Simulation summary

formula, symmetry, system, functional, remark, result, measured
CoLiNa2H6, -, "slab model of the (110) surface, about 7 Å thick", N12-SX, -, E_vac − E_VBM 6.1 eV, -
Ir4Sb3AsS4, #146, -, PBE0, doubtful: it includes the strain energy of another functional's geometry, formation energy referenced to the P213 phases of IrSbS and IrAsS 25.03 meV atom⁻¹, -
Zn3Se2Te, #119, "As(Se), 1 in 10", MACE-MPA-0 (machine-learned potential), -, substitutional energy 1.2 eV, -
NiPdGe, #129, -, r2SCAN+rVV10, -, N(E) within ~0.4 eV of E_F 0.204 states/eV per atom, -
CaB2SiO6, R-3, -, r2SCAN+D4, doubtful: it includes the strain energy of another functional's geometry, ΔH_f -3.0 eV per atom, -
Ir2Sr2Si (010) surface, #15, 9.2 Å film, vdW-DF-cx, doubtful: it includes the strain energy of another functional's geometry, γ_surf 1.6 J m-2, -
Al6NiCo3Ru2, #47, "neutral Va(Al) (next to 6 Al, 4 Co, 2 Ni and 2 Ru), 24-atom cell", DFT-r2SCAN, -, mean outward relaxation of the nearest neighbours around the defect -0.024 angstrom; largest displacement of a host atom 0.091 angstrom, -
TaSnPt2Se8, Pm, "sheet, 2 layers", HSE06+D3(BJ), -, N(E) within ~0.2 eV of E_F 0.236 states/eV per atom, -
NiGeO3 (0001) surface, #148, 4.5 Å film, DFT-PBEsol, -, highest spin moment of any atom 1.451 Bohr magnetons, -
Ag8SeTe3, P1, "neutral Ag vacancy (next to 3 Ag and 3 Te), 24-atom cell, from the pure elements", r2SCAN+D3(BJ)+SOC, doubtful: it includes the strain energy of another functional's geometry, defect formation enthalpy ΔH_f 0.6 eV, -
alpha-Sn, -, "Cu(Sn), 1 in 32", DFT-PBEsol, doubtful, substitutional energy 1.2 eV, -
ZrCo6Si4, #187, "neutral Va(Co) (12-fold site), 33-atom cell, from the pure elements", DFT-HSE06, doubtful: it includes the strain energy of another functional's geometry, defect formation enthalpy ΔH_f 1.0 eV, -
ZnTe, #166, "ultrathin sheet, 3 layers", DFT (LDA), -, energy of cleavage 0.3 J m-2, -
Mn6Ge2P (10-10) surface, #189, 10.9 Å film, DFT-HSE06, -, net spin moment 2.3 μB per atom, -
IrPTe (100) surface, #31, 9.6 Å film, DFT-HSE06, doubtful: it includes the strain energy of another functional's geometry, γ_surf 1.5 J m-2, -
body-centered cubic V, -, -, PET-OMat-S (machine-learned potential), -, average volume per atom 13 Å³ per atom, volume = 13.72 Å³/atom (diffraction)
CaAg2GeS2Se2, C2, -, DFT-r2SCAN, -, effective mass of electrons 0.25 mₑ, -
Al2Ga8Zn, #65, "Pb(Al), 1 in 6", DFT-r2SCAN, "doubtful: the cells may differ in a second way, such as a distortion that only some of them made, so their differences needn't come from the stated change", average bond length at the dopant site (12 nearest neighbors) 3.274 angstrom; change in average atomic volume 5.112 %, -
Cd4MgS3Te2 (100) surface, #119, 8.6 Å film, DFT-r2SCAN, -, E_vac − E_VBM 5.7 eV, -
Sc2PSbO8, Cmmm, -, DFT-r2SCAN, -, calculated energy gap 1.7 eV, -
AlNiIrY2 (100) surface, #44, 8.3 Å film, DFT-HSE06, -, calculated energy gap 0.0 eV, -
SnAlCuSe4, #82, "Bi(Sn), 1 in 5", r2SCAN+D3(BJ)-ATM, -, M_tot per cell 1 Bohr magnetons; highest spin moment of any atom 0.109 Bohr magnetons, -
GaCuHf4 (101) surface, #124, 8.1 Å film, PET-OMat-S (machine-learned potential), -, γ_surf 1.7 J m-2, -
Sn3In (0001) surface, #194, 10.9 Å film, DFT-HSE06, -, vacuum work function 4.1 eV, -
Sn4GaMg3Sr2, #115, "neutral Sr(Mg) (5-fold site), 30-atom cell, from the pure elements", DFT-r2SCAN, -, defect formation enthalpy ΔH_f 0.5 eV, -
CrTi4N5, #139, -, DFT-HSE06, not the ground state, N(E) within ~0.2 eV of E_F 0.274 states/eV per atom; spin polarization P close to the Fermi level -16.96 %; highest spin moment of any atom 2.511 Bohr magnetons, -
WTa3Se8, #8, -, WC, -, N(E) within ~0.4 eV of E_F 0.472 states/eV per atom, -
La2PdAgGe2, P-6m2, "(11-20) surface, 11.0 Å film", DFT-r2SCAN, -, N(E) within ~0.2 eV of E_F 0.679 states/eV per atom, -
Pb3S2Se, #11, -, DFT-HSE06, -, calculated energy gap 0.9 eV, -
wurtzite InSb, #186, "Cd(In), 12.5% Cd", DFT-r2SCAN, -, a 4.605 angstrom; c 7.611 angstrom; average bond length at the dopant site (4 nearest neighbors) 2.803 angstrom; change in average atomic volume -0.627 %, -
Al2MgB6 (10-10) surface, #191, 4.5 Å film, DFT-HSE06, -, calculated energy gap 0.0 eV, -
MgV2O4, I41/amd, -, BEEF-vdW, -, N(E) within ~0.4 eV of E_F 0.608 states/eV per atom; highest spin moment of any atom 1.657 Bohr magnetons, "ordered moment = 0.7 μB (for V, neutron diffraction)"